Calculated properties

| Compound | Symmetry | Case | Theory | Remark | Calculated minimum direct band gap [eV] | expt. |
|---|---|---|---|---|---|---|
| ordered BiSbSe1.5Te1.5 | Pm | - | HSE06@PBE | - | 0.240 | - |
| rutile GeO2(001) surface | - | 11.6 Å film | HSE06@PBE | - | 2.428 | bulk GeO2 (rutile, P42/mnm): band gap 4.68 eV |
| rock salt LiCl(110) surface | - | 9.0 Å film | HSE06@PBE | - | 6.272 | bulk LiCl (NaCl structure, Fm-3m): band gap 9.5 eV (approximate value) |
| SrSbSe2F | P4/nmm | sheet, 1 layer | PBE+D3(BJ) | doubtful: the gap is so narrow that the bands may be crossed or inverted | 0.031 | - |
| ordered AlP0.6As0.4(100) surface | Imm2 | 7.9 Å film | PBE+D3 | - | 1.387 | - |
| Ge2SiP3 | Cm | freestanding sheet, 2 layers | HSE06@PBE | - | 1.571 | - |
| Cd2SSe | P3m1 | (11-20) surface, 8.6 Å film | revTPSS | - | 1.847 | - |
| Sb2AsS2(110) surface | C2/m | 3.7 Å film | r²SCAN | doubtful: the gap is so narrow that the bands may be crossed or inverted | 0.326 | - |
| LiCaAlF6 | P312 | (11-20) surface, 7.5 Å film | PBE0@PBE | - | 9.188 | bulk LiCaAlF6 (P-31c): band gap 12.65 eV (single crystal, synchrotron VUV reflection and luminescence excitation spectra) |
| SnPbS2(110) surface | P4/mmm | 8.8 Å film | HSE | - | 0.608 | - |
| Rh2O3(0001) surface | R-3c | 6.9 Å film | r²SCAN | - | 0.618 | bulk Rh2O3 (III, Pbca): band gap 1.2 eV |
| MgHgZn2S4 | P3m1 | (11-20) surface, 3.9 Å film | HSE06@PBE | - | 3.485 | - |
| BiSb3Se3Te3 | Cm | (010) surface, 8.3 Å film | HSEsol | - | 1.587 | - |
| Al3As2Sb | Imm2 | (100) surface, 8.3 Å film | HSE | - | 1.944 | - |
| β-Mg2P2O7 | C2/m | - | HSE06@PBE | - | 7.608 | - |
| ecandrewsite (ZnTiO3) | - | (0001)-oriented surface, 13.8 Å film | r²SCAN | - | 3.599 | bulk ZnTiO3 (R-3): band gap 3.06 eV |
| ordered Ga0.8Al0.2As(11-20) surface | Cm | 8.1 Å film | HSE06@PBE | - | 2.012 | Ga0.8Al0.2As (alloy, F-43m): band gap 1.7 eV (film, host layers of quantum well solar cell) |
| ordered PbS0.4Se0.4Te0.2 | I4mm | - | GGA-PBEsol | - | 0.342 | - |
| Cd2ZnS2Se | P3m1 | - | PBE0@PBE | - | 2.212 | - |
| chalcopyrite CuInSe2(110) surface | - | 4.1 Å film | HSE | - | 2.258 | bulk CuInSe2 (chalcopyrite, I-42d): band gap 1.04 eV |
| rock salt CaS(001) surface | Fm-3m | 5.6 Å film | GGA-PBEsol | - | 2.563 | bulk CaS (NaCl structure, Fm-3m): smallest direct gap 5.34 eV (2 K, at X) |
| InGa2As3(010) surface | Imm2 | 18.7 Å film | HSE03 | - | 1.133 | - |
| Ruddlesden-Popper Ba2PbO4(001) surface | I4/mmm | 19.9 Å film | HSE06@PBE | - | 2.877 | - |
| Cd3SSeTe(11-20) surface | P3m1 | 6.5 Å film | HSE | - | 2.424 | - |